{"compound": "TiIrSi", "space_group": "Pnma", "method": "r²SCAN", "density ρ [g/cm^3]": 10.27, "energy relative to competing phases [meV per atom]": -135, "cohesion energy [eV per atom]": 6.55, "DOS at the Fermi level [per eV per atom]": 0.75}
{"compound": "BiMnRhSe4", "space_group": "C2/m", "method": "r²SCAN+rVV10", "heat of formation [eV per atom]": -0.56}
{"compound": "Sr2Mg12Sn7", "space_group": "I4/mmm", "method": "r²SCAN", "mean atomic volume [Å3/atom]": 26.9}
{"compound": "NiHf2GeTe5", "space_group": "R-3m", "method": "r²SCAN+rVV10", "heat of formation [eV per atom]": -0.70}
{"compound": "Rb7K2Pt2C4I5", "space_group": "C2/m", "system": "light: sun, lifetime: 1, gap: HSE06, bands: semilocal, hole mobility: 1", "method": "AMSET (on r²SCAN's bands)", "remark": "with an input set by hand", "electron mobility in the cell [cm² V⁻¹ s⁻¹]": 13.2}
{"compound": "Sr3RuSb3", "space_group": "P3m1", "method": "r²SCAN", "mean atomic volume [Å3/atom]": 34.6}
{"compound": "Cr2HfGeSe6", "space_group": "Fdd2", "method": "r²SCAN", "heat of formation [eV per atom]": -0.87}
{"compound": "Au2ZrTiO5", "space_group": "P1", "method": "r²SCAN+U", "heat of formation [eV per atom]": -2.35}
{"compound": "Rh7IrAl8", "space_group": "Pm-3m", "method": "r²SCAN", "mean atomic volume [Å3/atom]": 13.2}
{"compound": "Ti2ReO6", "space_group": "P21/c", "method": "r²SCAN+U", "max. atomic moment [μB]": 1.29, "μ_0M_s [T]": 0.00, "E(lowest non-FM order) − E(FM) [meV per magnetic atom]": -126.6}
{"compound": "NiHf2O5", "space_group": "Cmcm", "method": "r²SCAN+U", "mean atomic volume [Å3/atom]": 13.2}
{"compound": "MnScO3", "space_group": "R3m", "method": "HSE06", "calculated E_g [eV]": 2.56}
{"compound": "Ti4GeSi7", "space_group": "I212121", "method": "r²SCAN", "shear modulus of elasticity [GPa]": 118, "elastic modulus [GPa]": 279}
{"compound": "WTc2O7", "space_group": "I-4m2", "method": "SCAN", "mean atomic volume [Å3/atom]": 12.7}
{"compound": "Ba2Mn2Ni4BeSiAs4", "space_group": "I4/mmm", "method": "r²SCAN", "net spin moment [μB per atom]": 0.00}
{"compound": "RbAg2F4", "space_group": "P21/m", "system": "(101) surface", "method": "r²SCAN", "vacuum work function [eV]": 5.16}
{"compound": "YCu4In", "space_group": "F-43m", "method": "r²SCAN", "energy relative to competing phases [meV per atom]": -26, "DOS at the Fermi level [per eV per atom]": 0.04}
{"compound": "Cu2Se", "space_group": "P43212", "method": "r²SCAN", "mean atomic volume [Å3/atom]": 16.3, "measured": "Cu2Se (F-43m): volume = 16.60 Å³/atom (diffraction)"}
{"compound": "sulvanite Cu3NbTe4", "space_group": "P-43m", "method": "r²SCAN+rVV10", "shear modulus of elasticity [GPa]": 25, "elastic modulus [GPa]": 62}
{"compound": "RhTaMoO7", "space_group": "P1", "system": "no spin", "method": "r²SCAN+rVV10", "mean atomic volume [Å3/atom]": 11.2}
{"compound": "GaAlS3", "space_group": "Cc", "method": "derived from r²SCAN and from the RPA on formation and cohesion (on r²SCAN's orbitals)", "unsigned error in the DFT E_form relative to RPA [eV per atom]": 0.06}
{"compound": "C8HS", "space_group": "P1", "method": "HSE06", "calculated E_g [eV]": 0.13}
{"compound": "Nb7Ge", "space_group": "F4132", "method": "r²SCAN", "net spin moment [μB per atom]": 0.00}
{"compound": "K3Na2Sr3Nb4Mo4O24", "space_group": "P4/mmm", "method": "r²SCAN", "max. atomic moment [μB]": 0.67, "μ_0M_s [T]": 0.01, "abs(P(E_F)) [%]": 6, "E(lowest non-FM order) − E(FM) [meV per magnetic atom]": -55}